Computed values

We ran HSE03 on NaBiS2 (space group R-3m) (+3% uniaxial strain along [11-20], other dimensions held) and found that its theoretical band gap E$_g$ is 1.77 eV. In experiments on NaBiS2 (alloy, Fm-3m), the band gap is 1.4 eV (nanostructure, optical absorption).

We ran RPBE on a two-dimensional structure of Ge2SbAlS5 (both in-plane lattice constants changed by -0.8%) (remark: doubtful) and found that its electron affinity (EA) is 4.01 eV.

We ran DFT-r2SCAN on NaCuS (space group P4/nmm) and found that its E$_f$ is -0.78 eV atom⁻¹.

When Fe$_3$Ni$_4$ (space group C2/m, No. 12) is calculated with DFT-PBE, the smallest first-neighbour distance of iron is 2.485 angstrom and the maximum distance from Fe to its first-shell neighbors is 2.649 angstrom.